* MgZn2O3 (space group Cm): r²SCAN calculated widest gap near the Fermi level 1.960 eV, calculated gap between filled and empty levels 1.960 eV; vs lab value: MgZn2O3 (alloy, P63mc): band gap = 3.99 eV (film, optical transmission)
* CrGaS2Br2 (space group Pmm2), sheet, 2 layers: r²SCAN (remark: doubtful) electron affinity 5.44 eV
* GaAlAsSb (space group Pmm2), lead dopant on a gallium site, 1 of 8 replaced: GGA-PBEsol substitution energy 1.23 eV
* TiMoS2Se2 (space group P-6m2), neutral Mo-on-Ti antisite, 24-atom cell, from the pure elements: PBE+D3(BJ) formation energy 1.50 eV
* MnFe6 (100) surface (space group C2/m), thickness t = 13.3 Å: GGA-PBE surface energy 2.64 J/m2
* WSnO4 (100) surface (space group Cmmm), thickness t = 10.2 Å: GGA-PBEsol work function 5.18 eV
* hexagonal rhenium diboride (10-10) surface (space group P6_3/mmc), thickness t = 5.0 Å: r2SCAN+D3(BJ)-ATM density of states within about 0.2 eV of the Fermi level 0.300 states/eV per atom
* Pb2CSe2 (space group I-4m2), N substituting for C, 1 in 5: PBE+D3(BJ) lattice constant a 3.931 Å, lattice constant c 16.60 Å, mean distance from the doped site to its 4 nearest neighbours 2.365 Å, change in volume per atom -0.069 %
* BaSr3F4I4, two-dimensional (2D) nanosheet: GGA-PBEsol (remark: doubtful) ionization energy 6.82 eV
* NbW2 (100) surface (space group Fmmm), thickness t = 8.0 Å: GGA-PBEsol work function 3.67 eV
* IrPdGe (space group P4/nmm), Co substituting for Pd, 1 in 8: GGA-PBEsol lattice constant a 3.864 Å, lattice constant c 6.149 Å, mean distance from the doped site to its nearest neighbour 2.452 Å, change in volume per atom -0.397 %
* silicon(IV) oxide, (001) slab, ca. 9 Å thick, outermost oxygen exchanged for selenium: r²SCAN ionization energy 6.77 eV
* NbMoS4 (space group C2/m), two-dimensional (2D) nanosheet, layer count 1: PBE+D3(BJ) density of states within about 0.2 eV of the Fermi level 0.522 states/eV per atom
* NaLiCdSiO4 (space group Pmm2): GGA-PBEsol density 4.456 g/cm³, mean distance to the nearest neighbour 1.936 Å, lattice constant a 2.876 Å, lattice constant b 3.652 Å, lattice constant c 8.317 Å, mean distance from Li to its 4 nearest neighbours 1.850 Å
* ScZnGaO4 (space group R3m), neutral vacancy on the gallium sublattice, 28 atoms per supercell: LDA mean outward shift of the defect site's first shell of neighbours 0.214 Å, largest shift of a host atom 0.803 Å
* In5P3As2 (space group Cm): PET-MAD-S 1.6 (machine-learned potential) formation energy -0.37 eV/atom
* Ga3As2Sb (space group Cc), (010) surface, 3.6 Å film: BLYP electron affinity 3.18 eV
* Pt2Al3 (0001) surface (space group P-3m1), thickness t = 10.5 Å: optB86b-vdW work function 4.25 eV
* CsICl2 (space group R-3m), (11-20) surface, 6.0 Å film: PBE+D3 ionization energy 5.98 eV
* In2Sb2Se3Te3 (space group Cm), two-dimensional (2D) nanosheet, layer count 1: PBE+D3(BJ) mean distance to the nearest neighbour 2.820 Å, height between the outermost atoms 7.046 Å, lattice constant a 4.149 Å, lattice constant b 7.141 Å
* MnPd2Li (110) surface (space group Fm-3m), thickness t = 4.3 Å: r²SCAN work function 4.09 eV
* Y3Al2 (100) surface (space group P4_2/mnm), thickness t = 4.1 Å: GGA-PBE density of states within about 0.2 eV of the Fermi level 1.324 states/eV per atom
* Hg2SSe (space group P3m1): GGA-PBE (remark: without LO-TO splitting) highest zone-center phonon frequency 227 cm-1
* ZrHf2TaNbN5 (space group Imm2): GGA-PBE formation energy -1.38 eV/atom